Calculated properties

Task: estimate the r2SCAN+rVV10 result for the (211) surface of Nb2C (Pnma).
Answer: γ_surf 3.23 J/m²

Q: What does DFT (r2SCAN) give for Zr2NiAs (P21/m)?
A: The net spin moment is 0.00 μ_B/atom.

Task: estimate the DFT (r2SCAN) result for Ca5Nb5O17 (Pnnm).
Answer: volume per atom 12.9 A^3/atom

Q: What does DFT (r2SCAN) give for lithium niobite (NbLiO2)?
A: The ρ is 5.75 g cm⁻³, the E_hull (compound itself excluded from the hull) is -116 meV per atom and the cohesive energy is 6.03 eV/atom.

Task: estimate the DFT (r2SCAN) result for cubic WC (No. 225).
Answer: volume per atom 10.4 A^3/atom
Experimentally, WC (P-6m2) has a volume of 10.38 Å³/atom (300 K, diffraction).

Task: estimate the r2SCAN+rVV10 result for the (100) surface of Na2ZnSiO4 (Pc).
Answer: γ_surf 1.02 J/m²

Q: What does DFT (r2SCAN) give for LiPd5Bi2 (Pmma)?
A: The ΔH_f is -0.33 eV/atom.

Task: estimate the r2SCAN+rVV10 result for hexagonal PdScGe (No. 189).
Answer: ΔH_f -0.99 eV/atom

Q: What does r2SCAN+rVV10 give for monoclinic In2CuAgTe2S2 (No. 5)?
A: The ρ is 5.59 g cm⁻³, the E_hull (compound itself excluded from the hull) is 59 meV per atom and the cohesive energy is 3.39 eV/atom.

Q: What does DFT (r2SCAN) give for orthorhombic Ga5Ni2Y (No. 71)?
A: The calculated electronic band gap is 0.00 eV.

Task: estimate the DFT (r2SCAN) result for orthorhombic Nb6C5 (No. 47).
Answer: incompressibility 275 GPa

Q: What does DFT (r2SCAN) give for dilute-limit Cu incorporation in tetragonal Mo3Si4 (No. 139)?
A: The dissolution energy of copper is 1.14 eV, the heat of solution of copper at its solubility limit is 1.14 eV, the misfit volume of Cu is -0.3 Å3 and the change in heat of solution ΔH_sol on going from the elemental reference to saturation is 0.00 eV.

Task: estimate the an optimally tuned hybrid (PBE-based, with a spin-orbit correction) result for trigonal Bi2SrO6 (No. 162).
Answer: calculated E_g^dir − E_g (optimally tuned hybrid) 0.15 eV

Q: What does r2SCAN+rVV10 give for tetragonal Ag2SeF6 (No. 136)?
A: The net spin moment is 0.00 μ_B/atom.

Task: estimate the the Bethe-Salpeter equation (on r2SCAN's bands) result for LiGaS2 (Pna21) (gap: G0W0).
Answer: BSE-calculated electron–hole binding energy of the lowest-lying spin-singlet exciton 0.270 eV, E(first bright exciton) − E(S_1) 0.000 meV, E(first non-dark singlet) − E(S_1) 0.000 meV and energy of the lowest singlet exciton relative to the lowest triplet 216.2 meV

Q: What does r2SCAN+rVV10 give for triclinic ReSeS (No. 2)?
A: The shear modulus of elasticity is 33 GPa and the E is 82 GPa.

Q: What does the study of adsorption in BEEF-vdW (on RPBE's structures) give for a tetragonal ZnPd6Zr(201) slab (No. 123) (slab: large)?
A: The BEEF-vdW ensemble standard deviation of the CO adsorption energy is 0.21 eV.

Q: What does r2SCAN+rVV10 give for cubic OsTcTi2 (No. 225)?
A: The ΔH_f is -0.69 eV/atom.

Task: estimate the DFT (r2SCAN) result for orthorhombic Rh3Ni3Ta2 (No. 47).
Answer: ΔH_f -0.50 eV/atom

Q: What does DFT (r2SCAN) give for the (11-20) surface of ZrRh3Ge2 (P63/mmc)?
A: The work function is 4.67 eV.

Q: What does r2SCAN+rVV10 give for Ba3Sb2S7 (C2/c)?
A: The incompressibility is 29 GPa.

Task: estimate the DFT (r2SCAN) result for tetragonal PtHfLa (No. 129).
Answer: calculated electronic band gap 0.00 eV

Task: estimate the DFT (r2SCAN) result for orthorhombic PtHf44B90 (No. 65).
Answer: ΔH_f -1.03 eV/atom

Q: What does DFT (r2SCAN) give for rhombohedral RhCoCa3O6 (No. 167)?
A: The ρ is 4.85 g cm⁻³, the E_hull (compound itself excluded from the hull) is 53 meV per atom and the cohesive energy is 5.31 eV/atom.

Task: estimate the DFT (r2SCAN) result for a tetragonal CrTa2B2(310) slab (No. 127) (no spin).
Answer: work function 4.45 eV

Task: estimate the DFT (r2SCAN) result for an orthorhombic AlPd2Sr(001) slab (No. 59).
Answer: γ_surf 0.63 J/m²

Task: estimate the DFT (r2SCAN) result for monoclinic Ti3Mn2O8 (No. 12).
Answer: net spin moment 0.00 μ_B/atom

Task: estimate the r2SCAN+D4 result for a 1T-SiTe2(10-11) slab.
Answer: γ_surf 0.18 J/m²

Q: What does DFT-PBEsol give for a Laves phase Ni3Ti2Si(11-23) slab (no spin)?
A: The γ_surf is 2.56 J/m².

Q: What does DFT (r2SCAN) give for tetragonal ThOSe (No. 129)?
A: The shear modulus of elasticity is 64 GPa and the E is 163 GPa.

Task: estimate the r2SCAN+rVV10 result for Pt3In2 (P63/mmc).
Answer: incompressibility 153 GPa

Task: estimate the r2SCAN+rVV10, averaged at 300 K result for Sc3GaO6 (Ia-3).
Answer: average effective mass of holes 7.17 mₑ